Computed values

- NbBiO4 in C2/c: DFT-HSE06 unit cell dimension a 7.141 angstrom, lattice parameter b 11.23 angstrom, c-axis length 5.082 angstrom, theoretical density 7.748 g/cm3, mean nearest-neighbour (NN) spacing 1.966 angstrom, β (conventional cell) 129.7 degrees [experiment: NbBiO4 (phase not stated): density = 7.297 g/cm³ (from XRD lattice parameters)]
- Pt5Se6Te4 in P-3m1, under uniaxial strain of +1.5% in the [1-100] direction: SOGGA density of electronic states g(E) within roughly 0.4 eV on either side of the Fermi level 0.374 states/eV per atom
- Mo2Nb3HfGe4 in Amm2: OFR2 density of electronic states g(E) within roughly 0.2 eV on either side of the Fermi level 0.564 states/eV per atom
- Ru7Zr in Fm-3m: DFT-PBEsol Voigt-Reuss-Hill Poisson ratio ν_VRH 0.279, polycrystalline P-wave velocity 6.502 km/s, transverse wave speed cT in a polycrystalline solid 3.597 km/s, elastic Debye temperature θD 493.9 K
- C3H12GaN in R3m, at 4 GPa: PET-MAD-S 1.6+D3(BJ) (machine-learned potential) minimum optical phonon frequency ω_min at the Γ point (imaginary modes negative) -192.6 cm⁻¹
- PbNi5Si in P4/mmm: DFT-r2SCAN ΔHf -0.1 eV atom⁻¹
- monoclinic Ag2CO3, under uniaxial strain of +1.5% in the [100] direction: BEEF-vdW theoretical bandgap energy 0.6 eV [experiment: Ag2CO3 (P21/m): optical gap = 2.36 eV (from a Tauc plot for an indirect gap, at an unstated temperature, by diffuse reflectance, on a powder)]
- α-GaAgO2: DFT-r2SCAN CBM effective mass 0.35 m0